- CoTi5 (P6_3/mmc), (10-10) surface plane, 14.1 Å slab: SevenNet-l3i5 (machine-learned potential) surface energy 1.1 J/m^2
- Ge4Se5Sn4Te3 (Pm): r2SCAN-L theoretical band-gap energy 0.7 eV
- Ba4InZn2 (R-3m): DFT-HSE06 D(E) averaged from about 0.2 eV below to about 0.2 eV above EF 0.749 states/eV per atom
- CuTa (P4/nmm), (101) surface plane, 10.4 Å slab: vdW-DF3-opt1 WF 4.8 eV
- Ga2In3N5 (R3m), neutral V_In (site 1 of 3), relative to the pure elements, supercell of 30 atoms: MACE-MPA-0 (machine-learned potential) defect formation enthalpy ΔHf 5.3 eV
- CaLa2Zn (P4/mmm), neutral La-on-Ca antisite, 32-atom cell: DFT-r2SCAN mean outward relaxation of the nearest neighbours around the defect -0.059 angstrom, greatest distance moved by any host atom 0.075 angstrom
- Nb3Ru (Cmcm): DFT-PBEsol V/N 16 Å^3/atom
- SSeW (Pm), neutral V_S (site 1 of 4), 24-atom host supercell: rev-vdW-DF2 theoretical largest energy gap near the Fermi level 0.389 eV, theoretical energy gap between occupied and unoccupied states 0.389 eV [measured: SSeW (P3m1): optical gap 1.84 eV (film, 1 layer, photoluminescence band centre)]
- As2Ni5 (Ibam): SevenNet-0 (machine-learned potential) (remark: without LO-TO splitting) highest Γ-point phonon frequency 274 cm-1
- La3Al2O7 (I4/mmm), Sn substituting for Al, 1 in 8: DFT-r2SCAN a 3.813 angstrom, cell parameter along the c axis 20.33 angstrom, average distance from the dopant site to its 6 nearest neighbors 2.015 angstrom, lattice volume change on a per-atom basis 2.757 %
- TaMn4Ga (F-43m), neutral Ga-on-Mn antisite, 24-atom cell: DFT-HSE06 D(E) averaged from about 0.4 eV below to about 0.4 eV above EF 0.440 states/eV per atom, spin polarization ratio near the Fermi energy -10.42 %, net spin magnetization integrated over the cell 41.38 Bohr magnetons, largest local magnetic moment (spin contribution) 3.465 Bohr magnetons
- MnN3Sr3 (P6_3/m), (0001) surface plane, 7.8 Å slab: DFT-HSE06 (remark: doubtful) theoretical band-gap energy 0.4 eV